Compound; Space group; System; Theory; Remark; Volume [A^3/atom]; experimental value
Ta3Ti2WN6; P3; -1.2% equibiaxial strain in (0001); PBE; -; 11; -
Fe4O3S3; R32; 5 GPa; PBE; not the ground state; 11; -
cubic GeTiO3; -; -; PBEsol; -; 11; -
TaMoC2; P4/mmm; -; MACE-MPA-0 (machine-learned potential); -; 11; -
TiWO5; Pmn21; +1.2% equibiaxial strain in (001); PET-OMAD-S (machine-learned potential); -; 13; -
B1 carborundum; -; -; LDA; -; 8; SiC (R3m): volume = 10.36 Å³/atom (diffraction)
PbSe (lead monoselenide); P63/mmc; -; SevenNet-0 (machine-learned potential); -; 37; PbSe (Fm-3m): volume = 28.67 Å³/atom (298 K, diffraction)
Co2CrSi; Fm-3m; -; LDA; -; 11; -
TiAl; P4/nmm; -; PET-OMat-S (machine-learned potential); -; 17; -
MnO2 (manganese(IV) oxide); P42nm; -2% equibiaxial strain in (001); PET-OMat-S+D3(BJ) (machine-learned potential); -; 9; unstrained MnO2 (P42/mnm): volume = 9.26 Å³/atom (diffraction)
NaPb; R-3m; -; RPBE; -; 31; NaPb (I41/acd): volume = 31.04 Å³/atom (diffraction)
MoSiC2; P3m1; -; PET-MAD-S 1.6 (machine-learned potential); -; 11; -
CsCl-type lithium chloride; -; -; r2SCAN+D4; -; 17; LiCl (Fm-3m): volume = 17.00 Å³/atom (diffraction)
Pb2Hf2N3F3; Pmmm; 4 GPa; r2SCAN+rVV10; -; 14; -
SiO2; P6222; +2% uniaxial strain along [11-20]; non-SCC DFTB (tight binding); -; 13; unstrained SiO2 (P6222): volume = 13.23 Å³/atom (diffraction)
TaVSe2; R-3m; -; PBEsol; doubtful; 16; -
PbCdSSe; P4/mmm; -; PBE; -; 25; -
zinc-blende copper monoiodide; -; -; PBEsol+U; -; 27; volume = 29.08 Å³/atom (diffraction)
Ga2AlBAs4; P3m1; -1.5% [1-100] uniaxial strain; PBE; -; 21; -
ZrSe2 (zirconium(IV) selenide); P-3m1; -; PBE+D3(BJ); -; 24; -
LaPbAlHfO6; F-43m; -; PBE; -; 13; -
CdHgS2; P3m1; -; MACE-MPA-0+D3(BJ) (machine-learned potential); -; 26; -
LiRh2Si2; P4/mbm; -; PW91; -; 14; -
ScGa4Al3N8; Pm; -; PET-OMat-S (machine-learned potential); -; 12; -